Calculations on Cd2SeTe (space group R-3m) with LAK yield a calculated energy band gap of 0.00 eV.
With HSE06@PBE, we obtain for Al2AsInSb2 (space group Cm) (on the lattice of GaAl2AsSb2) a calculated energy band gap of 1.31 eV.
With LDA, we obtain for AuO2Sc (space group P63/mmc) (-1.5% biaxial strain in the (0001) plane) a calculated energy band gap of 1.62 eV.
With WC, we obtain for NiAs-type PV a calculated energy band gap of 0.00 eV.
Calculations on rock-salt HLi (-1% biaxial strain in the (001) plane) with GW (G₀W₀@PBE) yield a calculated energy band gap of 4.66 eV.
With r2SCAN, we obtain for GaInPSb (space group P3m1) (+2.4% biaxial strain in the (0001) plane, other dimensions held) (remark: doubtful: the gap is so narrow that the bands may be crossed or inverted) a calculated energy band gap of 0.12 eV.
Calculations on a nanosheet of LaTe6Y (+0.75% biaxial strain in its plane) with PBEsol yield a calculated energy band gap of 0.00 eV.
Calculations on rock-salt BrLi with GW (G₀W₀@PBEsol) yield a calculated energy band gap of 7.24 eV. Measurements on BrLi (Fm-3m) find a band gap of 7.6 eV.
With HSEsol, we obtain for AgAsBa (space group P63/mmc) a calculated energy band gap of 0.56 eV.
Calculations on Mg3ZnO4 (space group Pmmm) (-3% uniaxial strain along [100]) with GW (G₀W₀@PBE) yield a calculated energy band gap of 5.42 eV.
Calculations on PbZnS2 (space group P-6m2) (on the lattice of SnZnS2) with rev-vdW-DF2 yield a calculated energy band gap of 0.97 eV.
With PBEsol, we obtain for STeW (space group P-6m2) (remark: doubtful: the gap is so narrow that the bands may be crossed or inverted) a calculated energy band gap of 0.06 eV.
Calculations on AsIn2P (space group P213) with revPBE+D3(BJ) yield a calculated energy band gap of 0.00 eV.
Calculations on O8Ti3Zr (space group Cm) (+0.8% biaxial strain in the (100) plane) with GFN1-xTB (tight binding) yield a calculated energy band gap of 2.05 eV.
Calculations on Zr3N2O3 (space group Cmc21) (-2.25% biaxial strain in the (001) plane) with PBE yield a calculated energy band gap of 2.83 eV.
Calculations on Zn3Zr (space group P63/mmc) with PBEsol yield a calculated energy band gap of 0.00 eV.